Calculated properties

Q: What does DFT-r2SCAN give for In3As2Sb(1 0 0) (I-4m2, No. 119) (6.6 Å thin film)?
A: The calculated minimum direct band gap is 0.929 eV.

Task: estimate the HSE06@PBE result for a sheet of CdPb3O4 (P4mm) (1 layer).
Answer: calculated minimum direct band gap 2.715 eV

Task: estimate the r2SCAN+D3(BJ)-ATM result for ilmenite-type MgSnO3(11-20) (R-3, No. 148) (5.3 Å thin film).
Answer: calculated minimum direct band gap 2.669 eV

Q: What does PBE0@PBE give for a 2D slab of TlAlBr4 (C2/m, No. 12) (2 monolayers)?
A: The calculated minimum direct band gap is 4.828 eV.

In the lab, MgO (Fm-3m) shows a band gap of 7.8 eV (magnesia).
Q: What does DFT-PBE give for MgO (Fm-3m)?
A: The calculated minimum direct band gap is 4.643 eV.

As measured, Ga0.25Al0.75N (alloy, wurtzite, P63mc) has a band gap of 5.25 eV (film, 300 K, deep-UV photoluminescence).
Task: estimate the PBE0@PBE result for ordered Ga0.25Al0.75N (Pmn2_1, No. 31).
Answer: calculated minimum direct band gap 5.396 eV

Task: estimate the DFT-r2SCAN result for HfSnS4 (C2/m, No. 12).
Answer: calculated minimum direct band gap 0.882 eV

Task: estimate the HSE06@PBE result for ordered Hf0.75Zr0.25S1.25Se0.75 (Pm, No. 6).
Answer: calculated minimum direct band gap 1.709 eV

In experiments on bulk Cs2PtBr6 (Fm-3m), the optical gap is 1.88 eV (powder).
Q: What does DFT-PBEsol give for vacancy-ordered double perovskite Cs2PtBr6(1 1 0) (7.5 Å thin film)?
A: The calculated minimum direct band gap is 1.643 eV.

Task: estimate the DFT-HSE06 result for Zr2IrAuSn2 (R3m).
Answer: calculated minimum direct band gap 1.938 eV

Experimentally, SrS (Fm-3m) has a smallest direct gap of 4.83 eV (NaCl structure, 2 K, at X).
Q: What does PBE0@PBE give for rock-salt SrS (Fm-3m)?
A: The calculated minimum direct band gap is 4.790 eV.

Q: What does DFT (LDA) give for Sc5N4P(0 0 1) (I4/m, No. 87) (4.8 Å thin film)?
A: The calculated minimum direct band gap is 0.432 eV.

Measurements on bulk AlSb (zincblende, F-43m) find a smallest direct gap of 2.22 eV (298 K, electroreflectance).
Task: estimate the HSE06@PBE result for AlSb(1 1 0) (6.6 Å thin film).
Answer: calculated minimum direct band gap 1.072 eV

Task: estimate the HSE06@PBE result for the (11-20) surface of AlYO3 (P3m1) (5.0 Å film).
Answer: calculated minimum direct band gap 5.105 eV

Experiment gives bulk As2O3 (monoclinic, P21/c) a band gap of 4.0 eV.
Task: estimate the DFT (LDA) result for a sheet of claudetite (As2O3) (P21/c) (1 layer).
Answer: calculated minimum direct band gap 4.166 eV

Q: What does DFT-r2SCAN give for Au2O3(0 1 0) (Fdd2, No. 43) (12.8 Å thin film)?
A: The calculated minimum direct band gap is 0.494 eV.

Task: estimate the HSE06@PBE result for Sn2GeSeTe2(11-20) (P3m1, No. 156) (8.5 Å thin film).
Answer: calculated minimum direct band gap 1.011 eV

Q: What does DFT-HSE06 give for In3PAsSb(1 0 0) (Imm2, No. 44) (8.7 Å thin film)?
A: The calculated minimum direct band gap is 1.275 eV.

In experiments on bulk PbS (rocksalt, Fm-3m), the smallest direct gap is 0.41 eV (300 K, direct).
Task: estimate the DFT-PBE result for the (0 0 1) surface plane of galena (PbS) (Fm-3m, No. 225) (8.9 Å thin film).
Answer: calculated minimum direct band gap 0.939 eV

Task: estimate the DFT-HSE06 result for CdInAlO4(11-20) (R3m, No. 160) (6.7 Å thin film).
Answer: calculated minimum direct band gap 2.711 eV

Q: What does PBE0@PBE give for hexagonal BaCl2(10-10) (6.9 Å thin film)?
A: The calculated minimum direct band gap is 7.477 eV.

Task: estimate the DFT-r2SCAN result for a 2D slab of MoSTe (P-3m1, No. 164) (2 monolayers).
Answer: calculated minimum direct band gap 1.522 eV

Q: What does HSE06@PBE give for a 2D slab of BiSbS3 (Cm, No. 8) (1L)?
A: The calculated minimum direct band gap is 2.168 eV.

Q: What does DFT (LDA) give for a 2D slab of CdBiO2Cl (P2_1/m, No. 11) (1L)?
A: The calculated minimum direct band gap is 3.084 eV.